First-principles data

## orthorhombic potassium metaniobate, (001) in-plane biaxial strain of -2.4%
DFT-r2SCAN results
lattice parameter a: 3.871 Å
b lattice parameter: 5.579 Å
lattice constant c: 5.845 Å
mass per unit volume: 4.737 g/cm^3
mean NN distance: 2.059 Å
minimum first-shell distance around K: 2.744 Å
expt.: KNbO3 (perovskite, Amm2): a = 4.007 Å (on the paper's own axes); unstrained KNbO3 (distorted perovskite, Amm2): density = 4.62 g/cm³

## B20 nickel monosilicide, (001) in-plane biaxial strain of -1%
DFT-r2SCAN results
remark: without LO-TO splitting
ω_max(Γ): 395 1/cm
expt.: NiSi (Pnma): highest zone-centre phonon = 398 cm⁻¹ (film, Raman scattering at room temperature)

## trigonal SnGe5Se5Te (P3m1)
TPSS results
hole eff. mass (directional harmonic avg.): 0.424 m₀

## rhombohedral LaZrAs2 (R-3m)
rev-vdW-DF2 results
formation energy from the elements: -1.36 eV/atom

## trigonal BaCa2S3 (P-3m1)
DFT (LDA) results
formation energy from the elements: -2.26 eV/atom

## orthorhombic NbMo5 (Cmmm)
HSE03 results
calculated band gap: 0.00 eV

## Cu3Au-type PdCu3
DFT-r2SCAN results
lattice parameter a: 3.672 Å
mass per unit volume: 9.963 g/cm^3
mean NN distance: 2.596 Å
expt.: a = 3.722 Å (L1_2)

## tetragonal InNi2Sn (P4/mmm)
DFT-PBEsol results
bulk modulus B0: 131 GPa

## hexagonal C6N6O3 (P63/m)
mTASK results
remark: doubtful
hole eff. mass (directional harmonic avg.): 8.771 m₀

## tetragonal RuNiIr (I4mm), in the RuNiCu lattice
r2SCAN+rVV10 results
ρ0λ within the basal plane: 4.000 10⁻¹⁶ Ω m²
bulk resistivity × MFP, c direction: 5.308 10⁻¹⁶ Ω m²

## orthorhombic GaAl4SbAs4 (Imm2), pressure: 6 GPa
DFT-r2SCAN results
mean atomic volume: 22.3 Å³/atom

## orthorhombic Sr4SiGeO8 (F222), +0.75% [100]/[001] shear strain
DFT-r2SCAN results
strain energy: 0.073 meV per atom
σ_shear: 0.204 GPa

## rhombohedral In3AlSb2As2 (R3m), (0001) in-plane biaxial strain of -2.4%
optB86b-vdW results
density of states within about 0.2 eV of the Fermi energy: 0.047 states/eV per atom

## YPb2 (Cmcm), -0.75% biaxial strain in the (100) plane
DFT-PBEsol results
density of states within about 0.2 eV of the Fermi energy: 0.508 states/eV per atom
strain energy: 0.985 meV per atom
avg. in-plane stress (+ = tension): -0.686 GPa

## half-Heusler LiAlGe
PET-OMAD-S (machine-learned potential) results
mean atomic volume: 17.6 Å³/atom
expt.: volume = 17.81 Å³/atom (293 K, diffraction)

## trigonal Mg3SSe2 (P3m1)
MACE-MPA-0 (machine-learned potential) results
bulk modulus B0: 49 GPa

## pyrite-type GeN2, pressure: 10 GPa
DFT-r2SCAN results
softest optical mode frequency at q = 0 (negative if unstable): 234.3 1/cm
average ε∞: 6.420
isotropically averaged refractive index n(λ → ∞): 2.534
birefringence Δn (ne − no): 0.000

## tetragonal BaCo2Ge2 (I4/mmm)
DFT-PBEsol results
lattice parameter a: 3.963 Å
lattice constant c: 11.97 Å
mass per unit volume: 7.074 g/cm^3
mean NN distance: 2.509 Å
expt.: a = 4.09, c = 11.78 Å

## tetragonal Ga2AlPAs2 (I-4m2)
GFN1-xTB (tight binding) results
softest optical mode frequency at q = 0 (negative if unstable): 60.22 1/cm

## rhombohedral ScCu2Ga4 (R-3m)
DFT-PBEsol results
bulk modulus B0: 100 GPa

## hexagonal SrCaNBr (P63mc)
DFT-PBEsol results
remark: doubtful
hole eff. mass (directional harmonic avg.): 2.687 m₀

## Ca6GeO8 (Fm-3m)
rigid-ion Morse (force field) results
bulk modulus B0: 113 GPa

## monoclinic Ca4Zn2SbAsBi2 (Cm)
PET-MAD-S 1.6 (machine-learned potential) results
remark: without LO-TO splitting
ω_max(Γ): 253 1/cm

## tetragonal K2HgTe2 (I4/mmm)
DFT (LDA) results
formation energy from the elements: -0.64 eV/atom

## MgCdSSe (Pmm2), at 0.5 GPa
DFT-r2SCAN results
mean atomic volume: 25.4 Å³/atom

## MgHg4STe4 (Imm2), -3% uniaxial strain along [001]
DFT-PBEsol results
strain energy: 1.733 meV per atom
uniaxial stress (+ tensile, − compressive): -0.553 GPa

## tetragonal GaAl4N2P3 (I-4m2)
SG4 results
polycrystalline shear modulus in the Voigt-Reuss-Hill approximation: 55.68 GPa
Young's modulus (Voigt–Reuss–Hill average): 144.0 GPa
C11: 207.1 GPa
C12: 70.68 GPa
C13: 94.53 GPa
C33: 129.5 GPa

## orthorhombic La3As2Se (Immm)
DFT-r2SCAN results
mean atomic volume: 29.3 Å³/atom

## rhombohedral YCrF6 (R-3)
PET-OMat-S (machine-learned potential) results
remark: without LO-TO splitting
ω_max(Γ): 608 1/cm

## cubic Sc4FeRu3 (Im-3m)
DFT-PBEsol results
ΔH_mix relative to ScFe (Pm-3m) and ScRu (Pm-3m): -2.402 meV per atom
Poisson's ratio (Voigt–Reuss–Hill average): 0.333
polycrystalline longitudinal sound velocity: 5.412 km/s
transverse wave speed cT in a polycrystalline solid: 2.708 km/s
elastic Debye temperature θD: 360.8 K

## rhombohedral In3Ga2As5 (R3m)
DFT (LDA) results
mean atomic volume: 25.8 Å³/atom

## hexagonal ScPdGa (P-6m2)
DFT-PBEsol results
bulk modulus B0: 112 GPa